Calculated properties

Q: What does SevenNet-0 (machine-learned potential) give for Ag2Li2Ta3NbO12 (R3)?
A: The cell volume per atom is 12 A^3/atom.

Q: What does PBE+D3(BJ) give for CdO (Fm-3m)?
A: The cell volume per atom is 13 A^3/atom.
When CdO (Fm-3m) is measured, the volume is 12.94 Å³/atom (diffraction).

Q: What does PBE+U give for Gd2Zr3Ir3 intermetallic (P63/mcm)?
A: The cell volume per atom is 21 A^3/atom.

Q: What does MACE-MPA-0 (machine-learned potential) give for NbVC (P3m1) (+1.5% biaxial strain in the (11-20) plane)?
A: The cell volume per atom is 13 A^3/atom.

Task: estimate the MACE-MPA-0 (machine-learned potential) result for the manganese iron tin germanide MnFe5Sn2Ge2 (Cm) (+2% axial strain in the [100] direction).
Answer: cell volume per atom 15 A^3/atom

Task: estimate the DFT-PBEsol result for α-trisilicon tetranitride (+3% (11-20) biaxial strain).
Answer: cell volume per atom 11 A^3/atom
Experimentally, unstrained Si3N4 (P31c) has a volume of 10.49 Å³/atom (diffraction).

Q: What does DFT-PBE give for Ba2Ag2CSe (P-6m2) (P = 0.5 GPa)?
A: The cell volume per atom is 25 A^3/atom.

Task: estimate the DFT (LDA) result for Bi2Sb2Se3STe2 (Pm).
Answer: cell volume per atom 28 A^3/atom

Task: estimate the PET-OMat-S (machine-learned potential) result for Ba2Pd4PBi3 (P4mm).
Answer: cell volume per atom 26 A^3/atom

Q: What does PET-OMat-S (machine-learned potential) give for rhombohedral Al4C3 (R-3m) (+1.6% biaxial strain in the (0001) plane)?
A: The cell volume per atom is 12 A^3/atom.
As measured, unstrained Al4C3 (R-3m) has a volume of 11.42 Å³/atom (diffraction).

Q: What does rev-vdW-DF2 give for PdTe2 (P-3m1)?
A: The cell volume per atom is 25 A^3/atom.
Measurements on it find a volume of 23.90 Å³/atom (113 K, diffraction).

Q: What does DFT (LDA) give for GaAlNP (Pmm2) (-1% (001) biaxial strain)?
A: The cell volume per atom is 15 A^3/atom.

Task: estimate the PET-OMat-S (machine-learned potential) result for zirconium thallium carbide MAX phase.
Answer: cell volume per atom 19 A^3/atom

Task: estimate the PET-MAD-S 1.6 (machine-learned potential) result for novgorodovaite (CaCH2O3Cl).
Answer: cell volume per atom 12 A^3/atom
In experiments on it, the volume is 11.88 Å³/atom (diffraction).

Q: What does PET-OMat-S (machine-learned potential) give for Fe3Co3PtNi5 intermetallic (Pm) (+2.4% axial strain in the [001] direction)?
A: The cell volume per atom is 12 A^3/atom.

Q: What does PET-OMat-S (machine-learned potential) give for HfTiCN (R3m)?
A: The cell volume per atom is 11 A^3/atom.

Task: estimate the DFT-PBEsol result for B2NP (P3m1).
Answer: cell volume per atom 9 A^3/atom

Task: estimate the PET-OMat-S+D3(BJ) (machine-learned potential) result for 1T-tin(IV) selenide (P-3m1).
Answer: cell volume per atom 26 A^3/atom
In the lab, it shows a volume of 25.64 Å³/atom (diffraction).

Q: What does DFT-PBE give for CsBiF6 (R-3) (-1% biaxial strain in the (0001) plane)?
A: The cell volume per atom is 20 A^3/atom.
When unstrained CsBiF6 (R-3) is measured, the volume is 18.78 Å³/atom (diffraction).

Task: estimate the MACE-MPA-0 (machine-learned potential) result for alpha-ZrSi (Pnma).
Answer: cell volume per atom 18 A^3/atom
As measured, it has a volume of 17.41 Å³/atom (diffraction).

Q: What does SevenNet-l3i5 (machine-learned potential) give for aluminium tantalate (AlTaO4) (P-4m2)?
A: The cell volume per atom is 10 A^3/atom.
As measured, AlTaO4 (C2/m) has a volume of 11.73 Å³/atom (diffraction).

Task: estimate the PBE+U result for the strontium scandium manganese oxide Sr3ScMnO6 (C2/c).
Answer: cell volume per atom 14 A^3/atom

Q: What does DFT-PBEsol give for ordered Hf0.75Zr0.25S2 (I-42m)?
A: The cell volume per atom is 20 A^3/atom.

Task: estimate the MACE-MPA-0 (machine-learned potential) result for Ta4W4SiCN4 (C222).
Answer: cell volume per atom 12 A^3/atom